Task: estimate the r2SCAN meta-GGA result for Rh3S8 in R-3.
Answer: lattice parameter a 8.082 angstrom and length of lattice vector c 9.757 angstrom

Q: What does r2SCAN meta-GGA give for tetragonal TiCuGeSi in P4/nmm?
A: The lattice parameter a is 3.607 angstrom, the length of lattice vector c is 8.724 angstrom, the calculated density is 6.208 g cm⁻³, the mean nearest-neighbour distance is 2.530 angstrom and the smallest interatomic separation is 2.462 angstrom.

Q: What does r2SCAN meta-GGA give for monoclinic ordered CdS0.5Te0.5 in Pm?
A: The lattice parameter a is 7.610 angstrom, the lattice parameter b is 4.404 angstrom and the length of lattice vector c is 10.79 angstrom.

Q: What does r2SCAN meta-GGA give for titanium-site scandium (Sc_{Ti}) (site 3 of 3) in trigonal Ti3CrAl2C2 (titanium chromium aluminum carbide) in P3m1 (1 in 12)?
A: The lattice parameter a is 3.013 angstrom, the length of lattice vector c is 13.47 angstrom, the mean dopant-site bond length (CN = 3) is 2.217 angstrom and the relative variation of the volume per atom is 1.585 %.

Q: What does r2SCAN meta-GGA give for CsCl-type PdIn?
A: The lattice parameter a is 3.273 angstrom.
Measurements on it find a = 3.243 Å.

Task: estimate the r2SCAN meta-GGA result for Se substituting for As (site 3 of 3) in GaAl5As4Sb2 in P2 (25% Se).
Answer: lattice parameter a 5.838 angstrom, lattice parameter b 5.925 angstrom, length of lattice vector c 9.182 angstrom, mean dopant-site bond length (CN = 4) 2.548 angstrom and relative variation of the volume per atom 0.863 %

Task: estimate the r2SCAN meta-GGA result for orthorhombic BaCuGe3 (barium copper germanide) in Fmm2.
Answer: lattice parameter a 6.424 angstrom, lattice parameter b 6.464 angstrom, length of lattice vector c 10.21 angstrom, calculated density 6.562 g cm⁻³, mean nearest-neighbour distance 2.709 angstrom and avg. distance from Ba to its 18 NNs 3.488 angstrom

Q: What does r2SCAN meta-GGA give for tetragonal Ca-Pt-Pd-Al compound CaPtPdAl2 in P4/nmm?
A: The lattice parameter a is 4.335 angstrom and the length of lattice vector c is 9.980 angstrom.